Simulation summary

* BaSn2Te3 [P-3m1]: AM05 atomic volume 36 Å^3/atom
* Mn2FeGe [F-43m]: HSE06 (remark: doubtful) atomic volume 15 Å^3/atom
* NaAgSe [F-43m]: PBEsol atomic volume 22 Å^3/atom
* CaNiSn [P4/nmm]: LDA atomic volume 21 Å^3/atom
* Ge2Si3 [R-3m]: GFN1-xTB (tight binding) atomic volume 23 Å^3/atom
* Ga3PAsN [Imm2]: r2SCAN+SOC atomic volume 18 Å^3/atom
* orthorhombic VIr: LDA atomic volume 13 Å^3/atom [expt.: volume = 13.67 Å³/atom (diffraction)]
* Mn2PtGe [P4/mmm]: PET-OMat-S (machine-learned potential) atomic volume 14 Å^3/atom
* K4AgCl5 [R-3m]: PBEsol0 atomic volume 28 Å^3/atom
* ScGaN2 [P4mm]: r²SCAN atomic volume 10 Å^3/atom
* Li2BaTiO4 [I-42m]: r2SCAN+SOC atomic volume 13 Å^3/atom
* Si5C [P3m1], at 4 GPa: MEAM (force field) atomic volume 16 Å^3/atom
* Ir3Zn [Pmmm]: BEEF-vdW atomic volume 15 Å^3/atom
* Zr2TiSSe5 [Cm], 0.5 GPa: LDA atomic volume 22 Å^3/atom
* rutile IrO2: LAK atomic volume 11 Å^3/atom [expt.: volume = 10.68 Å³/atom (diffraction)]
* BaMn2Sb2 [Fmmm]: r²SCAN (remark: doubtful: it relaxed to a cell whose proportions differ from the given one's by over 8%) atomic volume 29 Å^3/atom
* BaV2O6 [C2/m]: PBEsol atomic volume 18 Å^3/atom
* Cu2Ga2Se3S [C2], 3 GPa: PBEsol atomic volume 20 Å^3/atom
* ZnTe [F-43m], under uniaxial strain of +1.2% in the [001] direction: bond-order (force field) atomic volume 27 Å^3/atom [expt.: unstrained ZnTe (F-43m): volume = 28.22 Å³/atom (diffraction)]
* Nb4C2SnS [P-6m2]: TM atomic volume 15 Å^3/atom
* ZrTiGe2O8 [Immm]: PBEsol atomic volume 11 Å^3/atom
* InAl3N4 [P3m1]: PBEsol atomic volume 12 Å^3/atom
* wurtzite AlN [P63mc], under uniaxial strain of +1% in the [0001] direction: PBEsol atomic volume 11 Å^3/atom [expt.: unstrained AlN (P63mc): volume = 10.43 Å³/atom (diffraction)]
* AgGeSiP3 [Cm]: HSE06 atomic volume 20 Å^3/atom
* wurtzite ZnSe [P63mc]: Stillinger-Weber (force field) atomic volume 23 Å^3/atom [expt.: volume = 22.39 Å³/atom (diffraction)]
* NiN [F-43m]: r²SCAN atomic volume 10 Å^3/atom
* SrAg2 [C2/m]: r²SCAN atomic volume 26 Å^3/atom [expt.: SrAg2 (Imma): volume = 25.57 Å³/atom (diffraction)]
* Ag2HgSnSe2Te2 [Fmm2]: vdW-DF3-opt1 atomic volume 30 Å^3/atom
* SrIn3 [R-3m]: PBEsol atomic volume 29 Å^3/atom
* Ag2CdSnSe4 [I-42m], biaxial ε∥ = +4.5%, (110) plane: GAM atomic volume 33 Å^3/atom
* Pd2AlGaTe8 [P-1]: PET-OMat-S (machine-learned potential) atomic volume 26 Å^3/atom
* ScSbO4 [P21/c]: PET-OMAD-S (machine-learned potential) atomic volume 12 Å^3/atom